Computed values

Calculations on orthorhombic ordered SrCaSn0.5Ge0.5 [Pmn2_1] with revTPSS (remark: doubtful: it includes the strain energy of another functional's geometry) yield a ΔE_f of -0.7 eV atom⁻¹.
With SevenNet-0 (machine-learned potential), we obtain for monoclinic ZrSnSe4 [C2/m] (remark: doubtful: it includes the strain energy of another functional's geometry) a ΔE_f of -0.8 eV atom⁻¹.
With DFT (r2SCAN), we obtain for monoclinic TiV2TaO8 [Pm] a ΔE_f of -3.0 eV atom⁻¹.
With DFT-PBEsol, we obtain for monoclinic Mn2Fe5Co [C2/m] a ΔE_f of 0.1 eV atom⁻¹.
Calculations on GaAlTe2 [P3m1] with r²SCAN+D3(BJ) yield a ΔE_f of -0.4 eV atom⁻¹.
Calculations on monoclinic ordered PdSi0.75Ge0.25 [Pm] with PET-OMAD-S (machine-learned potential) yield a ΔE_f of -0.6 eV atom⁻¹.
Calculations on a freestanding sheet of MgSn2GeO4 with MACE-MPA-0 (machine-learned potential) yield a ΔE_f of -1.5 eV atom⁻¹.
Calculations on triclinic HfGeSi4N8 [P1] with DFT-PBE (remark: doubtful: it includes the strain energy of another functional's geometry) yield a ΔE_f of -0.9 eV atom⁻¹.
Calculations on triclinic HfSnGeSiO8 [P-1] with RPBE yield a ΔE_f of -2.1 eV atom⁻¹.
Calculations on In2Ga2Te3Se [Fmm2] with RPBE (remark: doubtful: it includes the strain energy of another functional's geometry) yield a ΔE_f of -0.3 eV atom⁻¹.
With DFT-PBE, we obtain for orthorhombic InAlO3 [Imma] a ΔE_f of -2.2 eV atom⁻¹.
Calculations on cubic double perovskite Sr2ScTaO6 with DFT-PBEsol yield a ΔE_f of -3.3 eV atom⁻¹.
Calculations on rhombohedral Al2AsBi [R3m] with DFT-PBEsol yield a ΔE_f of -0.1 eV atom⁻¹.
As measured, YGa2 (P6/mmm) has a formation enthalpy of -204 kJ/mol (give or take 0.024, by direct synthesis calorimetry). Calculations on YGa2 [P6/mmm] with DFT-PBEsol (remark: doubtful: it includes the strain energy of another functional's geometry) yield a ΔE_f of -0.7 eV atom⁻¹.
With revPBE, we obtain for monoclinic SrHfTaNbO8 [Cm] (remark: doubtful: it includes the strain energy of another functional's geometry) a ΔE_f of -2.8 eV atom⁻¹.
Calculations on GaAl2In2Sb5 [Cm] with DFT-PBEsol yield a ΔE_f of -0.1 eV atom⁻¹.
Calculations on AgPbSn [Fmmm] with DFT-PBEsol yield a ΔE_f of 0.0 eV atom⁻¹.
With DFT-PBEsol, we obtain for orthorhombic distrontium cuprate [Immm] (remark: doubtful: it includes the strain energy of another functional's geometry) a ΔE_f of -2.2 eV atom⁻¹.
In the lab, CuAsS (Pnma) shows a formation enthalpy of -64.11 kJ/mol (298 K, EMF with Cu+ solid electrolyte). Calculations on lautite (CuAsS) [Pnma] with WC (remark: doubtful: it includes the strain energy of another functional's geometry) yield a ΔE_f of -0.2 eV atom⁻¹.
With DFT (LDA), we obtain for trigonal CaAl2Si2 [P-3m1] (remark: doubtful: it includes the strain energy of another functional's geometry) a ΔE_f of -0.3 eV atom⁻¹.
With MACE-MPA-0 (machine-learned potential), we obtain for In4PSb3 [Cm] a ΔE_f of -0.1 eV atom⁻¹.
With DFT-PBEsol, we obtain for orthorhombic Ta4Nb4SiCN4 [C222] a ΔE_f of -0.7 eV atom⁻¹.
Calculations on orthorhombic ZrGaH3 [Cmcm] with DFT-PBEsol yield a ΔE_f of -0.3 eV atom⁻¹.
With DFT-PBEsol, we obtain for tetragonal CaLaAlO4 [I4mm] a ΔE_f of -3.3 eV atom⁻¹.
With DFT-PBEsol, we obtain for cubic LiNiAl2 [Fm-3m] (remark: doubtful: it includes the strain energy of another functional's geometry) a ΔE_f of -0.5 eV atom⁻¹.
With DFT-PBEsol, we obtain for orthorhombic ordered TiSe0.5S0.5 [Imm2] a ΔE_f of -1.4 eV atom⁻¹.
Calculations on monoclinic Pb4SnTeS4 [Cm] with DFT-PBEsol yield a ΔE_f of -0.5 eV atom⁻¹.
Measurements on MgSiO3 (Pnma) find a formation enthalpy of -1445.1 kJ/mol (perovskite, 298.15 K). Calculations on magnesium metasilicate perovskite with DFT (LDA) yield a ΔE_f of -3.0 eV atom⁻¹.
With revPBE, we obtain for BaSrF4 [R-3m] (remark: doubtful: it includes the strain energy of another functional's geometry) a ΔE_f of -3.8 eV atom⁻¹.
Calculations on monoclinic ordered Ba0.75Sr0.25ZrO3 [Pm] with DFT-PBE yield a ΔE_f of -3.3 eV atom⁻¹.
Calculations on monoclinic PdNiSi2 [P2_1] with DFT-PBE (remark: doubtful: it includes the strain energy of another functional's geometry) yield a ΔE_f of -0.3 eV atom⁻¹.
Calculations on monoclinic BaSrHfSnO6 [P2/m] with SevenNet-0 (machine-learned potential) yield a ΔE_f of -2.8 eV atom⁻¹.